RPBE run on Cu1 S4 V2 (Fd-3m, no. 227) finished: magnetic moment per atom = 0.43 μB per atom
HSEsol run on La1 Os2 (P63/mmc, no. 194) finished: magnetic moment per atom = 0.10 μB per atom
revPBE+D3 run on Magnéli phase V4O7 finished: magnetic moment per atom = 0.55 μB per atom
DFT-PBE run on Cs2 F6 K1 Mn1 (Fm-3m, no. 225) finished: magnetic moment per atom = 0.40 μB per atom
r2SCAN0 run on Th3P4-type La3S4 finished: magnetic moment per atom = 0.00 μB per atom
r2SCAN+U run on dolerophanite (Cu2O(SO4)) (remark: in its own antiferromagnetic order) finished: magnetic moment per atom = 0.00 μB per atom [measured: CuS0.5O2.5 (alloy, C2/m): saturation moment per atom = 0.0575 μB (along b, 1.5 K, neutron diffraction)]
vdW-DF2 run on Gd1 Mn1 O3 (Pnma, no. 62) (remark: in its own antiferromagnetic order) finished: magnetic moment per atom = 0.00 μB per atom
optB86b-vdW run on CsCl-type TiFe finished: magnetic moment per atom = 0.00 μB per atom
B3LYP run on Cr1 Na1 O6 Si2 (C2/c, no. 15) finished: magnetic moment per atom = 0.30 μB per atom
r2SCAN+D3 run on C15 ScNi2 finished: magnetic moment per atom = 0.00 μB per atom
DFT-PBE run on O2 Os1 (P42/mnm, no. 136) finished: magnetic moment per atom = 0.00 μB per atom
r2SCANh run on honeycomb Na2IrO3 finished: magnetic moment per atom = 0.17 μB per atom
AM05 run on C15 HfV2 finished: magnetic moment per atom = 0.00 μB per atom
RPBE run on francisite (BiCu3O2(SeO3)2Cl) (remark: in its own antiferromagnetic order) finished: magnetic moment per atom = 0.00 μB per atom
RPBE run on NaV2O4 (C2/c) finished: magnetic moment per atom = 0.43 μB per atom
MS2 run on marcasite FeTe2 (Pnnm) finished: magnetic moment per atom = 0.00 μB per atom
revPBE run on hcp Dy (P63/mmc) (remark: 4f moments left out) finished: magnetic moment per atom = 0.00 μB per atom [measured: saturation moment per atom = 10.2 μB (extrapolated to 0 K)]
r2SCAN0 run on Mn2 Ta1 (P63/mmc, no. 194) (remark: in its own antiferromagnetic order) finished: magnetic moment per atom = 0.00 μB per atom
DFT-r2SCAN run on Ba1 F4 Fe1 (Cmc21, no. 36) (remark: in its own antiferromagnetic order) finished: magnetic moment per atom = 0.00 μB per atom
DFT (LDA) run on chalcopyrite CuFeS2 (remark: in its own antiferromagnetic order) finished: magnetic moment per atom = 0.00 μB per atom
DFT-r2SCAN run on rhombohedral CuFeO2 (remark: in its own antiferromagnetic order) finished: magnetic moment per atom = 0.00 μB per atom [measured: saturation moment per atom = 1.25 μB (delafossite, rhombohedral, powder, in a saturating field, 8 K, pulsed-field magnetization)]
r2SCAN0 run on Rh2 Si1 (Pnma, no. 62) finished: magnetic moment per atom = 0.18 μB per atom
OFR2 run on spinel HgCr2Se4 finished: magnetic moment per atom = 0.86 μB per atom [measured: saturation moment per atom = 0.806 μB (spinel)]
revPBE run on inverse spinel CuFe2O4 (Imma, no. 74) finished: magnetic moment per atom = 0.14 μB per atom [measured: CuFe2O4 (spinel, Fd-3m): saturation moment per atom = 0.186 μB (from saturation magnetisation)]